First-principles data

ordered Cd₀.₅Zn₀.₅S (Pmn2₁) / HSE06 / volume 22.5 Å³/atom
SC16 gallium arsenide / PBEsol / volume 20.8 Å³/atom; vs experimental value: GaAs (F-43m): volume = 22.59 Å³/atom (diffraction)
MgCdIn (F4̄3m) / PET-OMat-S (machine-learned potential) / highest zone-centre vibration of the computed cell 183.2 cm⁻¹
palmierite-type Ba₃Nb₂O₈ (R3̄m), (101̄0)-plane biaxial strain: -3%, cell clamped out of plane / PBEsol / lowest optical phonon at the zone centre (negative if imaginary) -65.70 cm⁻¹ / mean electronic relative permittivity 4.030 / long-wavelength refractive index (mean over directions) 2.007
SrHOBr (P6₃mc) / WC / hole mass (harmonic mean over directions) 1.257 m_e
Cu₂CdPbS₂Se₂ (Fmm2) / LDA / density of states within about 0.2 eV of the Fermi level 0.254 states/eV per atom
Y₃Zn₂Ga (P4/mmm) / rev-vdW-DF2 (remark: doubtful: it includes the strain energy of another functional's geometry) / formation energy -0.48 eV/atom
MgCd₆Se₆Te (R3m) / HSE06 / calculated smallest direct gap 1.427 eV
Sc₂GeSe (R3̄m) / vdW-DF3-opt1 / formation energy -1.34 eV/atom
LuScTiCo3 (C2/m) / vdW-DF / net magnetic moment 0.17 μB/atom
RbNa2Sc3Se6 (Cm) / PBEsol / volume 24.4 Å³/atom
Gd₆TeO₁₂ (R3̄) / r²SCAN / net magnetic moment 2.21 μB/atom
MnPtO₃ (R3̄) / vdW-DF2 / largest spin moment on one atom 4.342 μB
Mg₃Pd₂PtGa₃ (P6̄2m) / r²SCAN / volume 16.6 Å³/atom
Pd5ZnAs (P4/mmm), on the lattice of Pd5ZnP / r²SCAN / mean distance to the nearest neighbour 2.532 Å / mean distance from the As site to its 8 nearest neighbours 2.456 Å
ordered Hf₀.₅Ti₁.₅MoPt (I4mm) / HSE06 (remark: without LO-TO splitting) / highest zone-center phonon frequency 306 cm-1
Ca₂CdIBr₅ (Cm), uniaxial strain ∥ [010]: -1.2% / rVV10 / lowest optical phonon at the zone centre (negative if imaginary) 30.86 cm⁻¹
rhombohedral bismuth (R3̄m), -1.6% (112̄0) biaxial strain / HSE06 / density of states within about 0.2 eV of the Fermi level 0.051 states/eV per atom / energy relative to the unstrained cell 3.805 meV/atom / mean in-plane stress, positive in tension -1.014 GPa
K2AcLaSe4 (P2/m) / HSE06 / calculated smallest direct gap 3.192 eV
CoPt5 (P4/mmm) / r²SCAN / net magnetic moment 0.62 μB/atom
Zr₈CoNi₃ (P422) / LDA (remark: doubtful: it includes the strain energy of another functional's geometry) / formation energy -0.32 eV/atom
ReRu₂ (P6₃/mmc) / HSE06 / calculated band gap 0.00 eV
NaBaP (P6̄2m) / LDA / mean electron effective mass 0.30 m_e
K2Na2TiTe4 (C222) / HSE06 / volume 41.9 Å³/atom
Y₃PdAg₂ (P4/mmm) / r²SCAN / volume 23.0 Å³/atom
BaPdInAl (R3m) / rMS-RPBEl / formation energy -0.52 eV/atom
GeSi₂ (P3̄m1), at p = 0.5 GPa / HSE06 / calculated band gap 1.11 eV
NiGe₂ (nickel digermanide) (Fm3̄m) / MACE-MPA-0 (machine-learned potential) / highest zone-centre vibration of the computed cell 210.1 cm⁻¹
Hf₅Pt₃ (P4̄m2), uniaxial strain ∥ [001]: +1% / r²SCAN / volume 18.7 Å³/atom
CuAuCdGeS₃Te (P1) / PBEsol / lowest optical phonon at the zone centre (negative if imaginary) 22.53 cm⁻¹
Mg₂PbSiBi₄ (I4̄) / HSE06 / formation energy 0.05 eV/atom
YGaAl2N4 (Pmm2) / GAM / calculated smallest direct gap 2.631 eV